DFT results

formula & symmetry & system & experiment & theory & result \\
\hline
RuB2 & Pmmn & +2.4% biaxial strain in the (001) plane & unstrained RuB2 (Pmmn): volume 8.97 Å³/atom (diffraction) & r2SCAN+rVV10 & cell volume per atom 9.3 A^3/atom \\
tetragonal Ba$_{2}$PbSn$_{3}$O$_{9}$ & P4/mmm & +2% uniaxial strain along [100] & - & DFT (PBE) & cell volume per atom 14.6 A^3/atom \\
ScFeRh & Imma & - & - & PW91 & net magnetization 0.75 μ_B/atom \\
rhombohedral In$_{5}$P$_{3}$As$_{2}$ & R3m & - & - & PET-OMAD-S (machine-learned potential) & VRH shear modulus G 28.07 GPa; E$_{VRH}$ 72.86 GPa; elastic stiffness constant C$_{11}$ 104.7 GPa; elastic stiffness constant C$_{12}$ 41.93 GPa; elastic stiffness constant C$_{13}$ 34.21 GPa; elastic stiffness constant C$_{33}$ 110.8 GPa \\
orthorhombic VNbO$_{4}$ & Cmmm & +1% biaxial strain in the (010) plane & - & SevenNet-l3i5 (machine-learned potential) & cell volume per atom 11.8 A^3/atom \\
Sc2InGaO6 & R3 & +3% uniaxial strain along [1-100] & - & DFT (PBEsol) & calculated band gap E$_{g}$ 3.16 eV \\
orthorhombic LiScSTe & Pmm2 & -3% biaxial strain in the (001) plane & - & DFT (PBE) & cell volume per atom 21.9 A^3/atom \\
monoclinic H$_{4}$MgO$_{2}$BrCl & Cm & - & - & PBE+U & average electron effective mass 0.40 m₀ \\
tetragonal Mn$_{2}$PdZn & P4/mmm & on the lattice of Mn2AuZn & - & DFT (PBE) & mean nearest-neighbour distance 2.710 Å; ⟨d⟩ from the Pd site to its 14 NNs 2.903 Å \\
PbNi2O3 & Cmmm & - & - & DFT (r2SCAN) & density of states N(E) averaged over approximately E$_{F}$ ± 0.2 eV 0.380 states/eV per atom; spin polarisation in the vicinity of the Fermi level -31.68 %; largest local magnetic moment (spin contribution) 0.612 μB \\
trigonal CsAu$_{3}$S$_{2}$ & P$\bar{3}$m1 & - & - & DFT (PBE) & hole effective mass (harmonic mean over directions) 0.675 m₀ \\
SnGe & P63mc & - & - & DFT (PBE) & cell volume per atom 30.0 A^3/atom \\